Computed values

When F<sub>3</sub>FeNa (Cmcm) (+2% uniaxial strain along [010]) is calculated with DFT-PBEsol, the unit-cell parameter a is 2.905 angstrom, the b-axis length is 10.67 angstrom, the c lattice constant is 7.417 angstrom, the calculated density is 3.926 g/cm^3, the mean nearest-neighbour distance is 2.111 angstrom and the distance from iron to the closest atom in its first coordination shell is 2.023 angstrom. Measurements on F3FeNa (Cmcm) find a = 3.138, b = 10.209, c = 7.459 Å (on the paper's own axes).